DFT results

delafossite silver aluminium oxide [R-3m] by r²SCAN -> volume 11.0 Å³ per atom [observed: AgAlO2 (P63/mmc): volume = 11.09 Å³/atom (diffraction)]
hafnon (hafnium(IV) silicate), uniaxial strain ∥ [001]: +0.5% by AM05 -> volume 10.7 Å³ per atom [observed: unstrained HfSiO4 (I41/amd): volume = 10.73 Å³/atom (diffraction)]